Simulation summary

Ba2Si3O8 (P21), (001) in-plane biaxial strain of +0.75%; r2SCAN+D3(BJ)-ATM; electron effective mass: 0.47 m0
CaLa2Zn6 (P6/mmm); r2SCAN meta-GGA; density of electronic states g(E) within roughly 0.2 eV on either side of the Fermi level: 0.689 states/eV per atom
CuPTe3 (P42/mnm), (001) in-plane biaxial strain of -2.25%; r2SCAN meta-GGA; (001) out-of-plane strain: 2.322 %
ZnTe (P63mc), (0001) in-plane biaxial strain of -1%; r2SCAN meta-GGA; calculated bandgap: 1.84 eV; vs experiment: unstrained ZnTe (zincblende, F-43m): band gap = 2.3 eV
In4BiTe3 (I4/mmm); HSE06 hybrid DFT (remark: doubtful: it includes the strain energy of another functional's geometry); enthalpy of formation: -0.27 eV/atom
Cs2VCl5Br (I4mm); MS-B86bl; net magnetization: 0.11 Bohr magnetons per atom
Y3GaSe2 (Immm); GGA-PBEsol; density of electronic states g(E) within roughly 0.2 eV on either side of the Fermi level: 0.229 states/eV per atom
SrPtBr6 (R-3); MS0; average volume per atom: 31.5 A^3/atom
ZrTiSi2 (Pmm2), pressure: 9 GPa; DFT-LDA; density of electronic states g(E) within roughly 0.4 eV on either side of the Fermi level: 0.543 states/eV per atom
CoPd5 (Cmmm), at 5 GPa; r2SCAN meta-GGA; longest center-to-vertex distance in the Co coordination polyhedron: 2.710 Å; volume strain ε_V: -2.523 %
CoNi3Ge2 (P4mm), (001) in-plane biaxial strain of +0.8%; r2SCAN meta-GGA; (001) out-of-plane strain: -0.738 %
GePb4C4Sn (I-4); GGA-PBEsol; average volume per atom: 19.9 A^3/atom
HfCuSi2 (P4/nmm); HSE06 hybrid DFT; bulk modulus K: 141 GPa
RbMnCl3 (Pm-3m); MACE-MPA-0 (machine-learned potential); enthalpy of formation: -1.59 eV/atom; vs experiment: RbMnCl3 (hexagonal, hexagonal BaTiO3 type, P63/mmc): formation enthalpy = -1.949 eV/atom (298 K, solution calorimetry)
YbGa2P2 (P-3m1); MACE-MPA-0 (machine-learned potential); C11: 62.97 GPa; C12: 58.15 GPa; C13: 22.10 GPa; C33: 102.0 GPa; C44: 44.25 GPa
SrCaAuN (Cmcm); SevenNet-l3i5 (machine-learned potential); Hill-averaged shear modulus G_H: 25.00 GPa; Young's modulus E in the Hill approximation: 63.47 GPa; ν_VRH: 0.270; v_L (polycrystal): 3.540 km/s; transverse wave speed c_T in a polycrystalline solid: 1.988 km/s; Debye temperature from elastic constants: 234.3 K
LaCu5 (F-43m); optB86b-vdW (remark: doubtful: it includes the strain energy of another functional's geometry); enthalpy of formation: -0.12 eV/atom; vs experiment: LaCu5 (P6/mmm): formation enthalpy = -75.7 kJ/mol (298 K)
V2Al (I4/mmm); GGA-PBEsol; density of electronic states g(E) within roughly 0.2 eV on either side of the Fermi level: 0.899 states/eV per atom; ⟨v_F⟩: 2.881 10⁵ m/s; Hill-averaged shear modulus G_H: 97.51 GPa; Young's modulus E in the Hill approximation: 243.0 GPa; C11: 253.9 GPa; C12: 138.7 GPa
YAlC (Cmcm); r2SCAN+SOC; calculated bandgap: 0.00 eV
Al8PAs3Sb4 (C2), +0.75% [010] uniaxial strain; optB88-vdW; electron effective mass: 0.34 m0
Mg7MnO8 (P4/mmm), +1% uniaxial strain along [110]; PBEsol+DMFT; calculated bandgap: 3.75 eV
LuVPO (Pmma), (100) in-plane biaxial strain of +2%; GGA-PBEsol; highest spin magnetic moment among all atomic sites: 1.644 μ_B; strain energy per atom: 9.266 meV atom⁻¹; avg. in-plane stress (+ = tension): 4.396 GPa
RbFeGaF6 (P312), +2.4% shear strain between [0001] and [1-100]; rSCAN; net magnetization: 0.44 Bohr magnetons per atom
GdBi2O4Cl (P4/mmm), -3% biaxial strain in the (001) plane; HSE06 hybrid DFT; calculated bandgap: 2.73 eV; vs experiment: unstrained GdBi2O4Cl (P4/mmm): band gap = 2.34 eV (powder, diffuse reflectance)